When trigonal YbGdO2F in P-3m1, No. 164 is calculated with r2SCAN, the theoretical density is 8.96 g/cc, the energy relative to the most stable decomposition products is 90 meV/atom and the crystal binding energy relative to isolated atoms is 6.17 eV/atom.

When tetragonal MgMn3Sn2 intermetallic in P4mm, No. 99 is calculated with r2SCAN, the net magnetization is 0.00 μ_B/atom.

We ran r2SCAN on NaCoGeO4 in P2/c and found that its net magnetization is 0.00 μ_B/atom.

We ran PBE on tetragonal RbMnP (rubidium manganese phosphide) in P4/nmm, No. 129 and found that its ΔE_f is -0.43 eV/atom.

We ran r2SCAN on trigonal NiAuSnBi intermetallic in P3m1, No. 156 and found that its theoretical density is 11.51 g/cc, its energy relative to the most stable decomposition products is 44 meV/atom, its crystal binding energy relative to isolated atoms is 3.48 eV/atom and its total DOS at the Fermi energy is 0.45 per eV per atom.

When tetragonal CaTiN2 (calcium titanium nitride) in P4/nmm, No. 129 is calculated with rev-vdW-DF2, the ΔE_f is -1.58 eV/atom.

We ran r2SCAN on tetragonal ThMn2Cu2 intermetallic in I4/mmm, No. 139 and found that its theoretical density is 8.67 g/cc, its crystal binding energy relative to isolated atoms is 4.10 eV/atom and its total DOS at the Fermi energy is 0.713 per eV per atom.

We ran HSE06 on hexagonal RbTaF6 (rubidium tantalum fluoride) in P63/mmc, No. 194 and found that its calculated band gap is 8.72 eV.

When triclinic Cu3Ac4TeO12 in P-1, No. 2 is calculated with r2SCAN, the theoretical density is 8.95 g/cc, the energy relative to the most stable decomposition products is 0 meV/atom and the crystal binding energy relative to isolated atoms is 5.48 eV/atom.

We ran r2SCAN on CdHfO3 in Pnma and found that its net magnetization is 0.00 μ_B/atom.

We ran an optimally tuned hybrid (PBE-based) on orthorhombic MgSeO3 in Pnma, No. 62 and found that its tuned short-range exact-exchange mixing parameter is 27.6 % and its second central moment of the Wannier function used in the tuning procedure is 0.95 Å².

When tetragonal RhCo4NbHf2B2 in P4/mbm, No. 127 is calculated with r2SCAN, the theoretical density is 10.77 g/cc, the crystal binding energy relative to isolated atoms is 6.05 eV/atom and the total DOS at the Fermi energy is 0.498 per eV per atom.

When Li3NbS4 in P-43m is calculated with r2SCAN+rVV10, the calculated band gap is 3.08 eV.

We ran DD-r2SCANH with spin-orbit coupling on Cs2KRhF6 in Fm-3m and found that its E_g^dir − E_g (DD-r2SCANH) is 0.00 eV.

We ran r2SCAN+D4 on monoclinic B2H5Cl in P21, No. 4 and found that its net magnetization is 0.00 μ_B/atom.

We ran r2SCAN+U on Ni2O3 in Cc and found that its maximum local magnetic moment is 1.57 μ_B, its net magnetization is 0.50 T and its magnetic energy difference ΔE = E_other − E_FM (lowest-energy other order) is 12 meV per magnetic atom.

When perovskite CsCaH3 in Pm-3m is calculated with PBE, the net magnetization is 0.00 μ_B/atom.

When tetragonal Hf2CoGa8 intermetallic in P4/mmm, No. 123 is calculated with r2SCAN, the net magnetization is 0.00 μ_B/atom.

Measurements on CrS (P63/mmc) find a volume of 14.81 Å³/atom (diffraction). When zincblende CrS is calculated with r2SCAN, the V/N is 20.4 Å^3/atom.

When orthorhombic Al2Mg2Te2S3 in Imm2, No. 44 is calculated with r2SCAN+rVV10, the net magnetization is 0.00 μ_B/atom.

We ran r2SCAN on tetragonal GdYb4O4 (gadolinium ytterbium oxide) in I4/m, No. 87 and found that its net magnetization is 0.00 μ_B/atom.

When orthorhombic AgPdO3 (silver palladium oxide) in Cmmm, No. 65 is calculated with PBEsol, the calculated band gap is 0.00 eV.

We ran r2SCAN on TbRhSb in P63mc (remark: 4f moments left out) and found that its net magnetization is 0.00 μ_B/atom.

When rhombohedral CsRh3PbS2 (cesium rhodium lead sulfide) in R-3m, No. 166 is calculated with r2SCAN, the ΔE_f is -0.46 eV/atom.